How well do first-principles methods describe C4H10N12O8 (C2/c)?

Volume
- calculated, rVV10: 9.911 Å³/atom
- calculated, r2SCAN+rVV10: 9.63 Å³/atom
- calculated, r2SCAN+D4: 9.855 Å³/atom
- calculated, r2SCAN+D3(BJ): 9.825 Å³/atom
- experiment: 10.27 Å³/atom (296 K, diffraction)